Compound & Space group & Case & Theory & Calculated band gap [eV] & measured \\
\hline
rhombohedral perovskite lanthanum aluminate & - & +2.4% biaxial strain parallel to (10-10) & HSE & 5.09 & unstrained LaAlO3 (perovskite, R-3c): band gap 5.6 eV \\
orthorhombic BaAg2SiSe4 & I222 & - & HSE & 1.27 & BaAg2SiSe4 (tetragonal, I-42m): band gap 1.83 eV \\
orthorhombic RhPt5 & Cmmm & +1.5% biaxial strain parallel to (010) & TPSS & 0.00 & - \\
BaSr3Zn2 & P4mm & +2% uniaxial strain along [001], other dimensions held & GGA-PBEsol & 0.00 & - \\
InAl3AsSb3 & R3m & - & B3PW91 & 1.37 & - \\
monoclinic InAl4As2Sb3 & Cm & - & HSE & 1.47 & - \\
tetragonal CaC2 (calcium carbide) & P42/mnm & - & TASK & 2.79 & - \\
Zr3Ti3CoSe2 & P-62m & - & HISS & 0.00 & - \\
tetragonal Ru2ZnP & P4/mmm & - & HISS & 0.00 & - \\
trigonal Ba2H3Br & P-3m1 & - & HISS & 3.46 & - \\
In3AlP4 & I-42m & on the lattice of In3AlAs4 & MVS & 1.78 & In3AlP4 (alloy, P63mc): band gap 2.05 eV (nanostructure, 300 K, cathodoluminescence) \\
rhombohedral In2Ga3AsP4 & R3m & - & HSE & 1.06 & - \\
rhombohedral Au2CuSn & R3m & -1% biaxial strain parallel to (10-10) & HSE & 0.00 & - \\
orthorhombic Li2PbS3 & Imm2 & keeping the Li2SnS3 lattice & RS-DDH & 2.18 & - \\
LiAl3As2Se2 & P-4m2 & - & LC-ωPBE & 7.23 & - \\
MoPt2Cu & P4/mmm & - & WC & 0.00 & - \\
monoclinic BaCaO4 & C2/m & - & evGW0@r2SCAN & 5.64 & - \\
pyrite-type magnesium peroxide & - & - & AM05 & 3.77 & MgO2 (Pa-3): optical gap 4.41 eV (nanostructure, UV-Vis absorption) \\
orthorhombic CaHN & Pnma & - & TASK & 3.44 & - \\
rhombohedral MgCd3Se4 & R3m & keeping the MgCd3S4 lattice & LDA & 1.04 & - \\
rhombohedral Al2NP & R3m & -2.4% biaxial strain parallel to (0001) & r2SCAN+rVV10 & 0.00 & - \\
triclinic In5GaAs3PSb2 & P1 & - & SCAN+rVV10 & 0.00 & - \\
hexagonal Mg3Sc & P63/mmc & - & r2SCAN+SOC & 0.00 & - \\
hexagonal RuZn2Al6 & P-62m & - & HSE & 0.00 & - \\
A-type yttrium oxide & - & - & HSE & 5.70 & Y2O3 (Ia-3): band gap 5.8 eV \\
monoclinic AgGaSe2O8 & C2/m & - & HLE16 & 2.74 & - \\
orthorhombic Cd2ZrO4 & Pbam & keeping the Ca2ZrO4 lattice & LDA & 1.31 & - \\
hexagonal Fe3GaSi2 & P6/mmm & -1.6% biaxial strain parallel to (0001) & r2SCAN+SOC & 0.00 & - \\
orthorhombic Sr2CaMgO4 & Cmmm & - & r²SCAN & 3.85 & - \\
triclinic Zn2CdHg3O6 & P1 & - & HSE & 0.30 & - \\
BaSrMoWO8 & I-4m2 & - & WC & 3.98 & - \\
perovskite potassium tantalate & - & +1.5% strain applied along the [110] axis & WC & 2.06 & unstrained KTaO3 (perovskite, Pm-3m): band gap 3.5 eV (approximate) \\